Q: What does WC give for Au [Im-3m]?
A: The volume per atom is 17.4 Å3/atom.
In the lab, Au (Fm-3m) shows a volume of 16.96 Å³/atom (diffraction).

Task: estimate the PBEsol result for MnCo3Ga2 [P-3m1] (at 6 GPa).
Answer: volume per atom 11.1 Å3/atom

Q: What does r2SCAN+rVV10 give for HfZrSr₂O₆ [Fm3̄m]?
A: The volume per atom is 14.0 Å3/atom.

Q: What does HSE06 give for Ni3In [P63/mmc] (remark: doubtful)?
A: The volume per atom is 13.2 Å3/atom.